We ran r2SCAN+D3(BJ)+SOC on AlB2-type B2Hf and found that its volume per atom is 9.8 Å^3/atom. When it is measured, the volume is 9.90 Å³/atom (diffraction). We ran HSE06 on fergusonite LaNbO4 (C2/c) and found that its computed bandgap energy is 5.37 eV. Experiment gives it a band gap of 4.35 eV (monoclinic fergusonite, powder, UV-vis diffuse reflectance).